Task: estimate the r2SCAN result for Hg2SSe (space group P3m1, No. 156) (remark: without LO-TO splitting).
Answer: highest zone-center phonon frequency 239 cm-1

Q: What does PBE give for NbVNaKO6 (space group Pmmm, No. 47) (in the KNaTaNbO6 lattice) (remark: without LO-TO splitting)?
A: The highest zone-center phonon frequency is 695 cm-1.

In experiments on BP (F-43m), the highest zone-centre phonon is 794 cm⁻¹ (zinc blende, 300 K, Raman scattering).
Q: What does PET-OMat-S (machine-learned potential) give for zinc-blende boron monophosphide (space group F-43m, No. 216) (remark: without LO-TO splitting)?
A: The highest zone-center phonon frequency is 799 cm-1.

Q: What does PBEsol give for B2 FeCo (space group Pm-3m, No. 221) (remark: without LO-TO splitting)?
A: The highest zone-center phonon frequency is 249 cm-1.

Task: estimate the PBE result for SnGeO4 (space group Cmmm, No. 65) (+5.4% shear deformation between [001] and [010]) (remark: without LO-TO splitting).
Answer: highest zone-center phonon frequency 729 cm-1

Q: What does PBE give for a sheet of CaH2O2 (+3% biaxial strain in its plane) (remark: without LO-TO splitting)?
A: The highest zone-center phonon frequency is 3779 cm-1.

Task: estimate the MACE-MPA-0 (machine-learned potential) result for Sn2SrCaO6 (space group Amm2, No. 38) (remark: without LO-TO splitting).
Answer: highest zone-center phonon frequency 734 cm-1

Q: What does PET-OMat-S (machine-learned potential) give for ZrNbW2N4 (space group Pmm2) (remark: without LO-TO splitting)?
A: The highest zone-center phonon frequency is 629 cm-1.